MGGAC gives hexagonal ZrO [P-62m] (+1.5% biaxial strain in the (0001) plane, other dimensions held) a density of electronic states g(E) within roughly 0.2 eV on either side of the Fermi level of 0.028 states/eV per atom.
MACE-MPA-0+D3(BJ) (machine-learned potential) gives AuSbS2 [Pnma, No. 62] a frequency of the lowest Γ-point optical mode (negative values denote imaginary frequencies) of -36.60 1/cm.
Experimentally, CsNiF3 (P63/mmc) has an ordered moment of 2.26 μB (for Ni, neutron diffraction). TASK gives CsNiF3 [Pm-3m, No. 221] (remark: not the ground state) a largest single-site spin moment (m_max) of 1.826 μ_B.
Experiment gives Ca3WO6 (P21/c) at ambient pressure a band gap of 3.6 eV (powder, diffuse reflectance). PBEsol predicts that double perovskite Ca3WO6 (at 4.5 GPa) has a calculated E_gap of 3.20 eV.
PET-MAD-S 1.6 (machine-learned potential) predicts that MgCdSe2 [I-42d] has a single-crystal elastic constant C44 of 24.25 GPa, a Poisson's ratio (Voigt–Reuss–Hill average) of 0.342, a speed of sound (longitudinal, polycrystalline) of 3.973 km s⁻¹, a vt (polycrystal) of 1.948 km s⁻¹ and a Debye temperature (elastic) of 215.8 K.
PBEsol gives Ag5Tl3 [C2/m, No. 12] (remark: doubtful: the cells may differ in a second way, such as a distortion that only some of them made, so their differences needn't come from the stated change) a V/N of 20.1 A^3/atom.
HSE06 gives In6GaAs6Sb [R3m, No. 160] (+2.4% biaxial strain in the (0001) plane) a calculated E_gap of 0.00 eV.
optB88-vdW predicts that Pt2Co2GeSi3 [Pm, No. 6] (+1.8% shear strain between [001] and [010]) has a density of electronic states g(E) within roughly 0.2 eV on either side of the Fermi level of 0.244 states/eV per atom, a strain energy of 1.423 meV atom⁻¹ and a shear component of the stress tensor of 1.790 GPa.
PBEsol predicts that BaLaPSe [R3m, No. 160] has a V/N of 30.7 A^3/atom.
LDA gives Co4PtCu [P-6, No. 174] a single-crystal elastic constant C13 of 155.9 GPa, a single-crystal elastic constant C33 of 439.6 GPa, a single-crystal elastic constant C44 of 83.94 GPa, a largest single-site spin moment (m_max) of 1.661 μ_B, an E_MAE (easy axis > 0) of -0.018 meV atom⁻¹ and a magnetocrystalline anisotropy constant K (K > 0 for an easy axis) of -0.260 MJ/m³.
PBEsol predicts that B7N4P3 [I-4m2, No. 119] (+2% uniaxial strain along [100]) has a strain energy of 4.993 meV atom⁻¹ and a tension-positive uniaxial stress of 9.938 GPa.
r2SCAN+D3(BJ) predicts that Mo3SSe5 [Cm, No. 8] (-1.5% biaxial strain in the (001) plane) has a hole effective mass (harmonic mean over directions) of 0.833 m0, a strain energy of 4.122 meV atom⁻¹ and a mean in-plane stress σ∥ (positive = tensile) of -2.103 GPa.